Simulation summary

1. Lu5In3 in P63/mcm, No. 193: BEEF-vdW volume 27.6 Å³/atom
2. Mn3Sn in P63/mmc, No. 194: HSE06 Debye temperature 300 K
3. orthorhombic CaCl2 in Pnnm: PBEsol volume 27.4 Å³/atom; vs lab value: volume = 28.09 Å³/atom (diffraction)
4. CsGdCdSe3 in Cmcm, No. 63, on the r2SCAN+rVV10 structure: r2SCAN+rVV10 with independent particles and HSE06's gap, where absorption reaches 1 per μm calculated optical gap 3.25 eV; vs lab value: band gap = 2.54 eV (single crystal, (001) face)